GaAlSb2 in R3m by revPBE+D3(BJ) (remark: doubtful: it includes the strain energy of another functional's geometry) → formation energy -0.05 eV/atom
ordered Cd0.8Hg0.2Te in I-4, tetragonal by PET-MAD-S 1.6 (machine-learned potential) → formation energy -0.51 eV/atom
ordered Sn0.5Ge0.5Sb2Te4, 2D sheet by PBE (remark: doubtful: it includes the strain energy of another functional's geometry) → formation energy -0.12 eV/atom
4H-silicon carbide in P63mc, hexagonal by BLYP (remark: doubtful: it includes the strain energy of another functional's geometry) → formation energy -0.27 eV/atom; vs experimental value: formation enthalpy -66.6 kJ/mol (4H)
ordered In0.5Ga0.5Sb in P3m1, trigonal by PBE → formation energy -0.11 eV/atom
ordered Hf0.5Zr0.5GeO4 in I-4, tetragonal by PBE → formation energy -2.58 eV/atom
SrLi4N2 in I41/amd, tetragonal by MACE-MPA-0+D3(BJ) (machine-learned potential) → formation energy -0.58 eV/atom
Ga3AlIn2Sb2As4 in C2, monoclinic by PET-OMAD-S+D3(BJ) (machine-learned potential) → formation energy -0.13 eV/atom
Cu2SrN2 in P2/m, monoclinic by PBE → formation energy 0.20 eV/atom
ordered Hf0.4Zr0.2Ti0.4N in Imm2, orthorhombic by MS2 (remark: doubtful: it includes the strain energy of another functional's geometry) → formation energy -1.82 eV/atom
SrGe2 (strontium digermanide) in P-3m1, trigonal by r2SCAN → formation energy -0.56 eV/atom
In3PAs2 in I-4m2, tetragonal by revTPSS (remark: doubtful: it includes the strain energy of another functional's geometry) → formation energy -0.16 eV/atom
MgSiP2 (magnesium silicon phosphide) in Pna21, orthorhombic by PBEsol → formation energy -0.41 eV/atom
orthorhombic germanium monoselenide by optB86b-vdW (remark: doubtful: it includes the strain energy of another functional's geometry) → formation energy -0.28 eV/atom; vs experimental value: formation enthalpy -0.261 eV/atom (298.15 K, fluorine combustion calorimetry)
MoSiC2 in P63mc, hexagonal by r2SCAN → formation energy 0.22 eV/atom
ordered Cs0.5Rb0.5NiCl3 in P-6m2, hexagonal by PBE → formation energy -1.24 eV/atom
BN (boron nitride) in Fmm2, orthorhombic by optB88-vdW → formation energy -1.44 eV/atom; vs experimental value: BN (hexagonal, P63/mmc): formation enthalpy -254.4 kJ/mol, or -1.318 eV/atom (298 K)
ScAlN2 in Pmmn by PBEsol → formation energy -1.66 eV/atom
thortveitite-type cadmium pyroarsenate by PBEsol → formation energy -1.21 eV/atom
ordered Sn0.5Ge0.5Bi2Te4 in Cm, monoclinic, 2D sheet, 1 layer thick by rev-vdW-DF2 → formation energy -0.15 eV/atom
TiGe3S4Se4, 2D sheet by PET-OMAD-S (machine-learned potential) → formation energy -0.43 eV/atom
thortveitite-type indium germanate in C2/m, monoclinic by LDA (remark: doubtful: it includes the strain energy of another functional's geometry) → formation energy -1.94 eV/atom
Mn2YGeC in Cmcm, orthorhombic by r2SCAN (remark: doubtful: it includes the strain energy of another functional's geometry) → formation energy -0.44 eV/atom
ε-dititanium nitride in P42/mnm, tetragonal by SevenNet-0 (machine-learned potential) → formation energy -1.40 eV/atom; vs experimental value: formation enthalpy -397.4 kJ/mol (handbook value quoted as experimental)
In2Ga2AsN3 in Fmm2 by PBEsol → formation energy -0.11 eV/atom
MgCd4HgSe3S3 in Cm by SevenNet-0 (machine-learned potential) → formation energy -0.66 eV/atom
InGa3Al2As6 in Pm by revPBE+D3(BJ) (remark: doubtful: it includes the strain energy of another functional's geometry) → formation energy -0.28 eV/atom
ordered AlP0.5As0.5 in Pm, monoclinic by TPSS (remark: doubtful: it includes the strain energy of another functional's geometry) → formation energy -0.56 eV/atom
GeSb2Se4 in R3m, rhombohedral, 2D sheet, 1 layer thick by optB86b-vdW → formation energy -0.21 eV/atom
Cs2Mg2Br3I3 in P-6m2 by PET-OMat-S (machine-learned potential) → formation energy -1.59 eV/atom
ordered AlP0.25As0.25Sb0.5 in R3m, rhombohedral by MACE-MPA-0 (machine-learned potential) → formation energy -0.30 eV/atom
ordered LaPt2Ga1.5Al1.5 in P6/mmm, hexagonal by PW91 (remark: doubtful: it includes the strain energy of another functional's geometry) → formation energy -0.91 eV/atom